Calculated properties

Ca1 Fe2 O5 Sr1 [C2, #5] was studied in PBE+U, where its largest atomic moment equals 3.77 μB, its magnetisation equals 0.00 T and its lead of parallel spins over the best other order equals -275 meV per magnetic atom. Within r2SCAN+rVV10, Mn1 O2 [Pmmn, #59] is found to have a largest atomic moment of 2.23 μB, a magnetisation of 0.00 T and a lead of parallel spins over the best other order of -46 meV per magnetic atom. When Mn1 O2 (P42/mnm) is measured, the ordered moment is 2.34 μB (for Mn). Cr<sub>2</sub>O<sub>5</sub>·H<sub>2</sub>O [P1, #1] was studied in r²SCAN, where its largest atomic moment equals 1.37 μB, its magnetisation equals 0.00 T and its lead of parallel spins over the best other order equals -5.7 meV per magnetic atom. Fe1 Li1 O2 [P6<sub>2</sub>22, #180] was studied in r2SCAN+U, where its largest atomic moment equals 3.73 μB, its magnetisation equals 0.00 T and its lead of parallel spins over the best other order equals -279.5 meV per magnetic atom. In the lab, Fe1 Li1 O2 (tetragonal, I41/amd) shows an ordered moment of 4.5 μB (for Fe, 77 K). Within r2SCAN+U+rVV10, VO [Amm2] is found to have a largest atomic moment of 2.12 μB, a magnetisation of 0.00 T and a lead of parallel spins over the best other order of -443 meV per magnetic atom. La3MnP3Se [R3m] was studied in r²SCAN, where its largest atomic moment equals 4.18 μB, its magnetisation equals 0.00 T and its lead of parallel spins over the best other order equals -65 meV per magnetic atom. Mn4 O7 Y2 [C2/m, #12] was studied in r2SCAN+U, where its largest atomic moment equals 4.17 μB, its magnetisation equals 0.00 T and its lead of parallel spins over the best other order equals -40 meV per magnetic atom. Within r2SCAN+U, Mn1 O1 [R-3m, #166] is found to have a largest atomic moment of 4.24 μB, a magnetisation of 0.00 T and a lead of parallel spins over the best other order of -93 meV per magnetic atom. When Mn1 O1 (Fm-3m) is measured, the ordered moment is 4.61 μB (for Mn, at 2 K, by neutron diffraction, on a powder). Cr3 O10 V3 [P-1, #2] was studied in r2SCAN+U, where its largest atomic moment equals 2.44 μB, its magnetisation equals 0.00 T and its lead of parallel spins over the best other order equals -2.5 meV per magnetic atom. Ti2Ta3Si3 [P63/mcm] was studied in r²SCAN, where its largest atomic moment equals 0.11 μB, its magnetisation equals 0.08 T, its size of the spin polarisation at Fermi level equals 13 % and its lead of parallel spins over the best other order equals 6 meV per magnetic atom. Within r²SCAN, Cu1 F8 Pb1 [C2/m, #12] is found to have a largest atomic moment of 0.63 μB, a magnetisation of 0.00 T and a lead of parallel spins over the best other order of -2 meV per magnetic atom. Within r2SCAN+rVV10, Be1 Cl6 Cu1 Rb2 [Pc, #7] is found to have a largest atomic moment of 0.58 μB, a magnetisation of 0.00 T and a lead of parallel spins over the best other order of -2 meV per magnetic atom. Gd1 Li1 O2 [Pnma, #62] was studied in r²SCAN, where its largest atomic moment equals 6.87 μB, its magnetisation equals 0.00 T and its lead of parallel spins over the best other order equals -4 meV per magnetic atom. Within r2SCAN+rVV10, LiEuScTe3 [Cmcm] (remark: the magnetic order is undecided) is found to have a largest atomic moment of 6.90 μB, a magnetisation of 0.49 T and a lead of parallel spins over the best other order of 1 meV per magnetic atom. FeCl3 [Fddd] was studied in r2SCAN+U+rVV10 (remark: the magnetic order is undecided), where its largest atomic moment equals 4.06 μB, its magnetisation equals 0.63 T and its lead of parallel spins over the best other order equals 0.0 meV per magnetic atom. When FeCl3 (rhombohedral) is measured, the ordered moment is 4.3 μB (for Fe, neutron diffraction). SrLaTiMoO6 [Pc] was studied in HSE, where its largest atomic moment equals 1.54 μB, its magnetisation equals 0.00 T and its lead of parallel spins over the best other order equals -49 meV per magnetic atom. Within GGA-PBE, L12 Ni<sub>3</sub>Ga is found to have a largest atomic moment of 0.30 μB, a magnetisation of 0.21 T, a size of the spin polarisation at Fermi level of 63 % and a lead of parallel spins over the best other order of 9 meV per magnetic atom. In the lab, Ni3Ga (Pm-3m) shows a saturation moment per atom of 0.029 μB (doped with 0.1 at.% Fe; printed per Fe atom, magnetization). Cu2 Na2 O7 Si2 [C2, #5] was studied in r²SCAN (remark: the magnetic order is undecided), where its largest atomic moment equals 0.68 μB, its magnetisation equals 0.15 T and its lead of parallel spins over the best other order equals -0.1 meV per magnetic atom. Mn1 P1 Rh2 [Fm-3m, #225] was studied in r²SCAN (remark: the magnetic order is undecided), where its largest atomic moment equals 3.90 μB, its magnetisation equals 1.29 T, its size of the spin polarisation at Fermi level equals 46 % and its lead of parallel spins over the best other order equals 0.0 meV per magnetic atom. Co1 Cr1 I4 [P2<sub>1</sub>2<sub>1</sub>2, #18] was studied in r2SCAN+U+rVV10, where its largest atomic moment equals 3.72 μB, its magnetisation equals 0.00 T and its lead of parallel spins over the best other order equals -31.4 meV per magnetic atom. Within GGA-PBE, Mn3Rh4Bi [R-3m] is found to have a largest atomic moment of 3.79 μB, a magnetisation of 1.31 T, a size of the spin polarisation at Fermi level of 49 % and a lead of parallel spins over the best other order of 8 meV per magnetic atom. Eu1 Ge2 Sr1 [Amm2, #38] was studied in r²SCAN, where its largest atomic moment equals 6.87 μB, its magnetisation equals 0.76 T, its size of the spin polarisation at Fermi level equals 58 % and its lead of parallel spins over the best other order equals 10 meV per magnetic atom. Ni4 Sb4 V3 [I-42m, #121] was studied in r2SCAN+rVV10 (remark: the magnetic order is undecided), where its largest atomic moment equals 1.67 μB, its magnetisation equals 0.00 T, its size of the spin polarisation at Fermi level equals 0.0 % and its lead of parallel spins over the best other order equals -1 meV per magnetic atom. Gd4 Pd1 Te4 [R3m, #160] was studied in r²SCAN, where its largest atomic moment equals 7.14 μB, its magnetisation equals 0.00 T, its size of the spin polarisation at Fermi level equals 24 % and its lead of parallel spins over the best other order equals -39 meV per magnetic atom. Within r²SCAN, Fe1 K1 Mn2 S4 [P2/c, #13] is found to have a largest atomic moment of 3.96 μB, a magnetisation of 0.00 T and a lead of parallel spins over the best other order of -377 meV per magnetic atom. double perovskite La<sub>2</sub>CoIrO<sub>6</sub> was studied in r2SCAN+U, where its largest atomic moment equals 2.60 μB, its magnetisation equals 0.37 T and its lead of parallel spins over the best other order equals 4 meV per magnetic atom. Br3 K7 Mn2 O6 [P-6, #174] was studied in r²SCAN, where its largest atomic moment equals 2.40 μB, its magnetisation equals 0.00 T and its lead of parallel spins over the best other order equals -171 meV per magnetic atom. Gd2 Hg1 O4 [P-3m1, #164] was studied in r²SCAN, where its largest atomic moment equals 6.84 μB, its magnetisation equals 0.00 T and its lead of parallel spins over the best other order equals -3 meV per magnetic atom. B1 Bi1 Ni2 O10 P2 [P2<sub>1</sub>/m, #11] was studied in r2SCAN+U, where its largest atomic moment equals 1.73 μB, its magnetisation equals 0.00 T and its lead of parallel spins over the best other order equals -2 meV per magnetic atom. Li3Mn(CN2)N [P4/nmm] was studied in r²SCAN, where its largest atomic moment equals 3.44 μB, its magnetisation equals 0.00 T and its lead of parallel spins over the best other order equals -917 meV per magnetic atom. Within r2SCAN+rVV10, calcite-type VBO<sub>3</sub> is found to have a largest atomic moment of 1.59 μB, a magnetisation of 0.53 T and a lead of parallel spins over the best other order of 11.4 meV per magnetic atom. When it is measured, the saturation moment per atom is 0.362 μB (single crystal, static magnetisation). Fe1 Rh1 Sn1 [F-43m, #216] was studied in GGA-PBE, where its largest atomic moment equals 2.96 μB, its magnetisation equals 0.63 T, its size of the spin polarisation at Fermi level equals 100 % and its lead of parallel spins over the best other order equals 152 meV per magnetic atom.